Crystal; Space group; Case; Method; Remark; Result; measured
ThAsN; P21/m; -; r2SCAN; -; volume 20.9 Å³ per atom; -
Sc4AsS3; R-3m; -; r2SCAN+rVV10; -; "density 4.00 g/cm³; energy above competing phases 14 meV/atom; cohesive energy 5.67 eV/atom; states at Fermi level 0.45 per eV per atom"; -
Rb6Au2Se; Immm; (123) surface; r2SCAN+rVV10; -; work function 2.09 eV; -
Fe2Ni9Cu; P4/mmm; -; r2SCAN; -; bulk modulus 209 GPa; -
Mn₂CaGe₂; No. 139; -; r2SCAN; -; "largest atomic moment 3.68 μB; magnetisation 0.00 T; size of the spin polarisation at Fermi level 0.00 %; lead of parallel spins over the best other order -186.1 meV per magnetic atom"; ordered moment = 2.67 μB (for Mn, 2 K, neutron powder diffraction)
L21 AlNbCo₂; -; (211) surface plane; r2SCAN; -; surface energy 2.95 J/m²; -
TlCu(CO3)(OH); P63/m; -; r2SCAN+rVV10; the magnetic order is undecided; magnetic moment 0.12 μB per atom; -
TiGeO₄; No. 13; -; r2SCAN; -; "density 5.27 g/cm³; energy above competing phases 30 meV/atom; cohesive energy 5.86 eV/atom"; -